Simulation summary

Formula & Space group & System & Functional & Cell volume per atom [Å³/atom] & expt. \\
\hline
Y2Ni2Te & P-6m2 & - & GGA-PBEsol & 21.5 & - \\
GaBr2Cl & P1 & - & LDA & 24.8 & - \\
GaAlNP & P3m1 & at 1.5 GPa & GGA-PBEsol & 15.2 & - \\
CaAu2AgZn2 & P-3m1 & -3% biaxial strain in the (0001) plane & MACE-MPA-0 (machine-learned potential) & 19.5 & - \\
Ca2ScC3 & Immm & - & HSE12 & 17.0 & - \\
CsKH2 & R3m & - & HSE06 & 27.3 & - \\
InGa2N3 & Imm2 & +1% biaxial strain parallel to (100) & r²SCAN & 12.9 & - \\
Y2Pt3PdAl2 & P3m1 & - & AM05 & 18.2 & - \\
wolframite-type InVO4 & P2/c & -3% biaxial strain in the (001) plane & r²SCAN & 10.6 & unstrained InVO4 (Cmcm): volume = 13.53 Å³/atom (diffraction) \\
YPdAs & P63mc & - & PET-OMAD-S (machine-learned potential) & 19.5 & - \\
Ti2IrSi2 & P4/mbm & - & r²SCAN & 14.6 & - \\
B2PSb & R3m & -1% uniaxial strain along [11-20] & SevenNet-l3i5+D3(BJ) (machine-learned potential) & 14.2 & - \\
Li2MgSiSe4 & I-4 & - & LDA & 22.7 & - \\
NbNiGe & P-62m & - & LAK & 14.7 & - \\
PbSn4SeTe4 & I4mm & +2% biaxial strain parallel to (100) & N12 & 32.6 & - \\
8H-silicon carbide & P63mc & pressure: 2.5 GPa & GFN1-xTB (tight binding) & 11.1 & SiC (8-layer polytype, P63mc) at ambient pressure: volume = 10.34 Å³/atom (diffraction) \\